Simulation summary

Crystal & Symmetry & System & Functional & Remark & Result & lab value \\
\hline
BiRuO$_3$ & R3m & - & r2SCAN & - & density of states N(E) averaged over approximately E$_F$ ± 0.4 eV 0.592 states/eV per atom & - \\
chalcopyrite copper gallium ditelluride & - & - & PBEsol & - & density 6.016 g cm⁻³; average nearest-neighbor distance 2.568 angstrom; lattice constant a 5.988 angstrom; c 11.96 angstrom; Te-site bond length averaged over the 4 nearest neighbours 2.593 angstrom & density = 5.95 g/cm³ (chalcopyrite, 298 K), a = 6.013, c = 11.93 Å (chalcopyrite, 298 K) \\
LiMnOF$_3$ & P2$_1$ & - & PBE+U & - & calculated E$_g$ sampled on the k-grid (possibly larger than the full-zone gap, set to 0 when less than 0.1 eV) 1.05 eV & - \\
CuCo$_3$ & P$\bar{6}$m2 & - & PET-OMat-S (machine-learned potential) & - & min. optical phonon freq. at Γ (imag. as negative) 87.93 cm^-1 & - \\
Cd$_3$Ge & Fm$\bar{3}$m & - & PBEsol & doubtful & density of states N(E) averaged over approximately E$_F$ ± 0.2 eV 0.295 states/eV per atom; mean Fermi speed 8.557 10⁵ m/s & - \\
Sr$_5$Cd$_4$Al & P4/mmm & - & SevenNet-l3i5 (machine-learned potential) & - & min. optical phonon freq. at Γ (imag. as negative) 28.86 cm^-1 & - \\
InAlSb$_2$ & Ima2 & - & PBE & doubtful: it includes the strain energy of another functional's geometry & total energy with respect to the F$\bar{4}$3m-ordered phase -3.660 meV per atom & - \\
Mn$_3$Co$_6$Ga$_2$Sn & P$\bar{3}$m1 & [0001] axis strained by -3.6%, remaining dimensions unchanged & CHGNet 0.3.0 (machine-learned potential) & - & strain-induced change in total energy 12.78 meV per atom; longitudinal stress in uniaxial tension (+) or compression (−) -9.773 GPa & - \\
BaSr$_2$Sn$_3$O$_9$ & P4/mmm & biaxially strained by +1.6% in the (001) plane & PET-OMAD-S+D3(BJ) (machine-learned potential) & - & strain-induced change in total energy 7.188 meV per atom; mean in-plane stress σ$_∥$ (positive = tensile) 5.195 GPa & - \\
GeSi$_3$ & P3m1 & under 4 GPa pressure & Tersoff (force field) & - & atomic volume 19.8 Å³/atom & - \\
TaNbMo$_2$Al$_{12}$ & Pmmm & biaxially strained by -3% in the (001) plane & r2SCAN & - & longest Mo–neighbour distance in the first coordination sphere 2.840 angstrom; relative change in the (001) interplanar spacing 1.368 % & - \\
Sc$_2$GaN$_3$ & P$\bar{3}$m1 & biaxially strained by -1.5% in the (0001) plane & MACE-MPA-0 (machine-learned potential) & - & min. optical phonon freq. at Γ (imag. as negative) 111.3 cm^-1 & - \\
spinel CuCr$_2$Se$_4$ & - & uniaxial strain ε = -0.8% along [001] & PBEsol & - & density 6.025 g cm⁻³; average nearest-neighbor distance 2.380 angstrom; shortest Cu–neighbor distance in the first coordination shell 2.341 angstrom; longest Cu–neighbour distance in the first coordination sphere 2.341 angstrom; mean transverse strain ε$_{trans}$ 0.278 % & unstrained CuCr2Se4 (spinel, Fd-3m): density = 5.818 g/cm³ (ceramic, X-ray density) \\
TaNb$_3$V$_2$C$_3$ & Cm & - & PBE & doubtful: it includes the strain energy of another functional's geometry & ΔE$_f$ -0.51 eV per atom & - \\
wurtzite mercuric sulfide & - & - & Stillinger-Weber (force field) & - & elastic modulus C$_{44}$ 21.88 GPa; isotropic Poisson ratio (VRH) 0.342; polycrystalline longitudinal sound velocity 3.623 km/s; speed of sound (shear waves, polycrystal) 1.776 km/s; Debye temperature from elastic constants 202.7 K & HgS (cinnabar, P3121): longitudinal speed of sound = 2.4 km/s, transverse speed of sound = 1.27 km/s; HgS (phase not stated): Debye temperature = 152 K (calorimetric, extrapolated to 0 K) \\
raspite-type lead(II) tungstate & - & uniaxial strain ε = +0.5% along [100] & PBE & - & lattice constant a 5.726 angstrom; b lattice parameter 5.073 angstrom; c 13.91 angstrom; density 7.944 g cm⁻³; average nearest-neighbor distance 1.943 angstrom; shortest W–neighbor distance in the first coordination shell 1.792 angstrom & PbWO4 (P21/c): a = 5.566 Å (single crystal, single-crystal X-ray diffraction, on the paper's own axes); unstrained PbWO4 (monoclinic, P21/c): density = 8.46 g/cm³ \\
lautite (CuAsS) & - & - & r2SCAN & - & ΔE$_f$ -0.25 eV per atom & formation enthalpy = -64.11 kJ/mol (298 K, EMF with Cu+ solid electrolyte) \\
Si2N2O & Cmc21 & - & PBEsol & - & calculated VBM–CBM gap 5.24 eV & - \\
Mn$_2$SeTe & P3m1 & - & PBE & not the ground state & density 4.509 g cm⁻³; average nearest-neighbor distance 2.612 angstrom; lattice constant a 4.351 angstrom; c 7.107 angstrom; Mn-site bond length averaged over the 4 nearest neighbours 2.669 angstrom & - \\
Si$_5$C & I$\bar{4}$m2 & uniaxial strain ε = -1% along [001] & r2SCAN & - & atomic volume 16.4 Å³/atom & - \\
elpasolite Rb$_2$KCrF$_6$ & - & - & WC & - & atomic volume 16.7 Å³/atom & volume = 17.14 Å³/atom (diffraction) \\
NbNi$_9$Al$_2$ & P4/mmm & uniaxial strain ε = +1.5% along [100] & r2SCAN & - & calculated VBM–CBM gap 0.00 eV & - \\
CsBe$_2$BO$_3$F$_2$ & R32 & - & PET-MAD-S 1.6 (machine-learned potential) & - & atomic volume 13.6 Å³/atom & volume = 13.58 Å³/atom (293 K, diffraction) \\
CrTiCN & P4/mmm & - & PBEsol & - & bulk modulus B 262 GPa & - \\
Co$_3$Pd & C2/m & - & MEAM (force field) & - & bulk modulus B 268 GPa & - \\
Ag$_2$In$_2$SeTe$_3$ & C2 & biaxially strained by +2.4% in the (001) plane & PET-MAD-S 1.6+D3(BJ) (machine-learned potential) & - & atomic volume 32.3 Å³/atom & - \\
Au$_2$O$_3$ (digold trioxide) & Fdd2 & uniaxial strain ε = +0.8% along [001] & PBEsol & - & lattice constant a 10.44 angstrom; b lattice parameter 12.79 angstrom; c 3.941 angstrom; density 11.15 g cm⁻³; average nearest-neighbor distance 1.979 angstrom; shortest Au–neighbor distance in the first coordination shell 1.959 angstrom & Au2O3 (Fdd2): a = 10.52, b = 12.827, c = 3.838 Å (diffraction, on the paper's own axes); unstrained Au2O3 (Fdd2): density = 10.61 g/cm³ \\
CaMg$_2$Bi$_2$ & P$\bar{3}$m1 & lattice parameters set to CaMg$_2$Sb$_2$ values & PBE0@PBE & - & calculated lowest direct bandgap 1.873 eV & - \\
ZnSnO3 & R3c & - & PBE0@PBE & - & calculated lowest direct bandgap 3.498 eV & band gap = 3.4 eV \\
CuSe2NbO7 & Cmcm & - & PBE+D3(BJ) & - & atomic volume 13.5 Å³/atom & - \\
Sn$_2$GeSi$_2$ & R3m & - & LDA & - & ΔE$_f$ 0.12 eV per atom & - \\
Hf3ZrSe8 & - & sheet, +3% uniaxial strain along a shortest lattice vector & PET-MAD-S 1.6 (machine-learned potential) & - & strain-induced change in total energy 6.799 meV per atom; uniaxial stress as force per unit width (positive for tension) 1.752 N/m & - \\